DFT results

DFT-PBEsol run on In4GaAs5 (I-4), (100) surface, 19.0 Å film finished: computed direct band gap = 0.707 eV; vs lab value: In0.8Ga0.2As (alloy, zinc blende, F-43m): band gap = 0.52 eV (film, 300 K, photoluminescence)
DFT-PBEsol run on V2Fe (P-3m1), (10-10) slab, 14.0 Å film finished: specific surface energy = 3.34 J/m2
hybrid DFT (HSE06) run on LuHOSe (P21/m), (100) slab, 5.1 Å film finished: electron affinity (EA) = 2.43 eV
DFT (r2SCAN) run on Co2WSi3 (P-4m2), molybdenum-for-tungsten substitution (Mo_W), 1 in 4 finished: energy of substitution = -0.27 eV
DFT-PBEsol run on Hf2CSb (P63/mmc) finished: bulk modulus = 154 GPa
r2SCAN+D3(BJ) run on Sb2Se2Te (R3m), bromine-for-tellurium substitution (Br_Te), 1 in 7 finished: energy of substitution = -0.13 eV
r2SCAN+SOC run on Rh3In (Pmmn), (100) slab, 9.0 Å film finished: WF = 4.75 eV
DFT (r2SCAN) run on CrMoPt6 (P-6m2) finished: volume = 15.1 Å³/atom
DFT (LDA) run on TiW2Mn, (110) slab, about 9 Å thick finished: WF = 4.96 eV
DFT (r2SCAN) run on V2IrC (R3m), (11-20) surface, 4.2 Å film finished: density of states N(E) averaged over approximately EF ± 0.2 eV = 1.125 states/eV per atom
r2SCAN+D3(BJ)-ATM run on Zn6S5Se (C222) finished: volume = 19.8 Å³/atom
HSE12s run on ordered Ga0.625Al0.375Te0.125Se0.875 (P3m1), bromine-for-selenium substitution (Br_Se) (site 3 of 7), 1 in 21 finished: computed energy gap between occupied and unoccupied states = 0.000 eV, maximum local spin moment = 0.040 μ_B
hybrid DFT (HSE06) run on VWGeSi3 (P4mm), (110) surface, 4.5 Å film finished: density of states N(E) averaged over approximately EF ± 0.2 eV = 0.386 states/eV per atom
PBEsol+DMFT run on La2IrPd (Fm-3m), manganese-for-iridium substitution (Mn_Ir), 1 in 8 finished: maximum dynamically screened moment of a d shell in the paramagnetic state = 3.789 μ_B, maximum instantaneous local moment of a d shell = 3.875 μ_B
r2SCAN+SOC run on LaAg4Al2 (I4/mmm), (100) surface, 3.5 Å film (remark: doubtful: it includes the strain energy of another functional's geometry) finished: specific surface energy = 1.18 J/m2
HISS run on SbTeI (C2/m) finished: computed largest gap near EF = 1.395 eV, computed energy gap between occupied and unoccupied states = 1.395 eV; vs lab value: SbTeI (phase not stated): optical gap = 1.28 eV (in the basal plane, E perpendicular to c)